DFT results

DFT-PBEsol gives the scandium indium aluminum nitride ScInAlN3 (P3m1, no. 156) (under uniaxial strain of +2% in the [0001] direction) a volume of 10.8 Å³/atom.

PET-MAD-S 1.6 (machine-learned potential) gives A-type lanthana a volume of 16.3 Å³/atom. Experiment gives La2O3 (Ia-3) a volume of 18.62 Å³/atom (diffraction).

DFT-PBEsol predicts that cubic strontium fluoride (pressurized to 15 GPa) has a mean electron mass of 0.51 m_e.

DFT (r2SCAN) gives RuCu2Al (Fm-3m) a density of 8.373 g/cm³, a mean distance to the nearest neighbour of 2.542 Å, a lattice constant a of 5.871 Å and a mean distance from the Ru site to its 8 nearest neighbours of 2.542 Å.

DFT-PBE predicts that rock salt zirconium carbide has a volume of 13.0 Å³/atom. As measured, it has a volume of 12.98 Å³/atom (298 K, diffraction).

PET-OMAD-S (machine-learned potential) predicts that Zn4SO3 (P-43m, no. 215) has a volume of 13.4 Å³/atom.

DFT (r2SCAN) predicts that hexagonal close-packed zinc (under uniaxial strain of +1.2% in the [11-20] direction) has a density of states within about 0.2 eV of the Fermi level of 0.189 states/eV per atom, a mean Fermi velocity of 14.12 10⁵ m/s, a Drude plasma energy (mean over directions) of 9.174 eV and a resistivity times mean free path, ρλ (mean over directions) of 9.565 10⁻¹⁶ Ω m². As measured, unstrained Zn (P63/mmc) has a plasma energy of 10 eV.

DFT-PBEsol predicts that B19 TiPt (Pmma, no. 51) has an energy of formation of -0.95 eV/atom.